compound	space group	system	functional	remark	result	measured
SnGe7	P3m1	-	r²SCAN	-	a-axis lattice constant 4.086 Å; length of lattice vector c 13.45 Å; mass per unit volume 5.354 g/cc; ⟨d_NN⟩ 2.484 Å	-
orthorhombic I₄Na₂Pb	Cmmm	+1.2% isotropic strain within the (001) plane	r²SCAN	-	a-axis lattice constant 9.249 Å; b-axis length 13.19 Å; length of lattice vector c 4.569 Å; mass per unit volume 4.533 g/cc; ⟨d_NN⟩ 3.250 Å; shortest Na–X distance (X in the first shell) 3.251 Å	-
rutile magnesium fluoride	-	initially in the rutile phase	r²SCAN	-	a-axis lattice constant 4.605 Å; length of lattice vector c 3.035 Å; mass per unit volume 3.215 g/cc; ⟨d_NN⟩ 1.972 Å; minimum nearest-neighbour distance for Mg 1.972 Å	a = 4.621 Å (tetragonal), density 3.13 g/cm³ (tetragonal)
chalcopyrite copper aluminum ditelluride	-	-	r²SCAN	-	a-axis lattice constant 6.042 Å; length of lattice vector c 12.01 Å; mass per unit volume 5.239 g/cc; ⟨d_NN⟩ 2.597 Å; mean Al–neighbor distance (4 nearest neighbors) 2.640 Å	a = 5.976, c = 11.8 Å (chalcopyrite, 298 K), density 5.5 g/cm³ (chalcopyrite)
hexagonal Hf₅S₆Ti	P6̄2m	+2% isotropic strain within the (0001) plane	r²SCAN	-	a-axis lattice constant 5.970 Å; length of lattice vector c 6.709 Å; mass per unit volume 9.084 g/cc; ⟨d_NN⟩ 2.588 Å; shortest S–X distance (X in the first shell) 2.573 Å; longest S–X distance (X = first-shell neighbor) 2.624 Å	-
Y6WO12	R-3	+2.4% uniaxial strain along [0001]	HSE	-	a-axis lattice constant 9.683 Å; length of lattice vector c 9.533 Å; mass per unit volume 5.851 g/cc; ⟨d_NN⟩ 2.087 Å; shortest W–X distance (X in the first shell) 1.930 Å; longest W–X distance (X = first-shell neighbor) 1.930 Å	unstrained Y6WO12 (Fm-3m): density 6000 kg/m³; unstrained Y6WO12 (R-3): a = 9.751, c = 9.309 Å (diffraction)
rhombohedral ordered Sc₀.₅Al₀.₅N	R3m	-	r²SCAN	-	a-axis lattice constant 3.259 Å; length of lattice vector c 16.25 Å; mass per unit volume 3.331 g/cc; ⟨d_NN⟩ 1.948 Å; shortest N–X distance (X in the first shell) 1.887 Å; longest N–X distance (X = first-shell neighbor) 2.143 Å	-
CdZnSe2	P-4m2	-	r²SCAN	-	a-axis lattice constant 4.147 Å; length of lattice vector c 5.967 Å; mass per unit volume 5.431 g/cc; ⟨d_NN⟩ 2.515 Å; shortest Se–X distance (X in the first shell) 2.473 Å; longest Se–X distance (X = first-shell neighbor) 2.641 Å	-
rhombohedral Al₂AsIn₃Sb₄	R3m	pressure: 3 GPa	r²SCAN	-	a-axis lattice constant 4.387 Å; length of lattice vector c 53.72 Å; mass per unit volume 5.343 g/cc; ⟨d_NN⟩ 2.639 Å; shortest As–X distance (X in the first shell) 2.424 Å; longest As–X distance (X = first-shell neighbor) 2.655 Å	-
orthorhombic CoO₆Pt₃	Cmmm	pressure: 2 GPa	HSE	not the ground state	a-axis lattice constant 7.038 Å; b-axis length 9.874 Å; length of lattice vector c 3.147 Å; mass per unit volume 11.24 g/cc; ⟨d_NN⟩ 1.999 Å; shortest O–X distance (X in the first shell) 1.960 Å	-
hexagonal CaGeRh₃Sn	P6̄m2	-	r²SCAN	-	a-axis lattice constant 5.756 Å; length of lattice vector c 3.861 Å; mass per unit volume 8.095 g/cc; ⟨d_NN⟩ 2.653 Å; mean Sn–neighbor distance (6 nearest neighbors) 2.596 Å	-
tetragonal ordered ZrIn₀.₅Al₀.₅	P4/mmm	-	r²SCAN	-	a-axis lattice constant 3.075 Å; length of lattice vector c 8.702 Å; mass per unit volume 6.545 g/cc; ⟨d_NN⟩ 2.992 Å	-
trigonal C₃NbTa₃W₂	P3m1	-	r²SCAN	-	a-axis lattice constant 3.098 Å; length of lattice vector c 14.48 Å; mass per unit volume 14.34 g/cc; ⟨d_NN⟩ 2.166 Å	-
GeSiN2O	Cm	+0.5% biaxial strain in the (001) plane	r²SCAN	-	a-axis lattice constant 10.22 Å; b-axis length 2.993 Å; length of lattice vector c 4.765 Å; mass per unit volume 3.716 g/cc; ⟨d_NN⟩ 1.699 Å; shortest N–X distance (X in the first shell) 1.734 Å	-
tetragonal CGe₃Si₂	I4̄m2	+0.5% isotropic strain within the (001) plane	r²SCAN	-	a-axis lattice constant 3.715 Å; length of lattice vector c 15.76 Å; mass per unit volume 4.367 g/cc; ⟨d_NN⟩ 2.244 Å; shortest C–X distance (X in the first shell) 2.144 Å; longest C–X distance (X = first-shell neighbor) 2.144 Å	-
trigonal Al₂BGaP₄	P3m1	-	HSE	-	a-axis lattice constant 3.693 Å; length of lattice vector c 12.36 Å; mass per unit volume 2.940 g/cc; ⟨d_NN⟩ 2.217 Å	-